First-principles data

formula & space group & case & theory & remark & magnetic moment [μB per atom] & measured \\
\hline
tetragonal SrPbRu2O6 & I-42m & - & r2SCAN & - & 0.4 & - \\
trigonal Re2S3Te & P3m1 & - & rVV10 & - & 0.1 & - \\
nickel dichloride (NiCl2) & - & atomically thin sheet & PBE+U & - & 0.7 & - \\
tetragonal VHfCN & P4/mmm & under biaxial strain of +2% in the (001) plane & r2SCAN & doubtful & 0.4 & - \\
rhombohedral Cr3FeO6 & R3 & under biaxial strain of -3% in the (0001) plane & PBE & - & 0.2 & - \\
orthorhombic MnFe2 & Fmmm & +4.5% [001]/[100] shear strain & LAK & - & 2.8 & - \\
WVSeTe3 & P3m1 & on the lattice of WMoSeTe3 & LDA & - & 0.1 & - \\
tetragonal Fe4SeTe3 & P4mm & - & PBE+D3(BJ) & - & 1.0 & - \\
VSn2PtS8 & - & atomically thin sheet, strained +0.8% along both in-plane axes & PBE & - & 0.1 & - \\
MnFeB2 & Pmc21 & - & WC & - & 0.8 & MnFeB2 (alloy, Pnma): saturation moment per atom = 0.6816 μB (magnetometry) \\
full-Heusler FeCo2Ge & - & - & revPBE & - & 1.4 & saturation moment per atom = 1.42 μB (polycrystal, saturation magnetisation at 5 K) \\
orthorhombic divanadium pentasulfide (V2S5) & Cmmm & pressure: 1.5 GPa & revPBE & - & 0.1 & - \\